Simulation summary

Q: What does PET-OMAD-S (machine-learned potential) give for Pd2AgSn2 [P-3m1]?
A: The mean atomic volume is 19 Å3/atom.

Task: estimate the PET-OMat-S (machine-learned potential) result for YSc2InN4 [Pmmm] (+0.75% biaxial strain in the (010) plane).
Answer: mean atomic volume 13 Å3/atom

Q: What does r²SCAN+D4 give for boron monoselenide [R-3m] (under biaxial strain of +0.8% in the (0001) plane)?
A: The mean atomic volume is 17 Å3/atom.

Q: What does PBEsol give for MgZnSe2 [R3m] (at 1.5 GPa)?
A: The mean atomic volume is 24 Å3/atom.

Task: estimate the HSE06 result for L12 Ni3Ge (under biaxial strain of -1.5% in the (111) plane).
Answer: mean atomic volume 11 Å3/atom

Q: What does PBEsol give for chalcopyrite copper gallium diselenide [I-42d] (-0.8% uniaxial deformation along [100])?
A: The mean atomic volume is 21 Å3/atom.
In experiments on unstrained CuGaSe2 (I-42d), the volume is 21.76 Å³/atom (293 K, diffraction).

Task: estimate the MACE-MPA-0 (machine-learned potential) result for Sr2ZnO2I2 [C2/m].
Answer: mean atomic volume 25 Å3/atom

Task: estimate the LAK result for SrFeRhP2 [I-4m2].
Answer: mean atomic volume 18 Å3/atom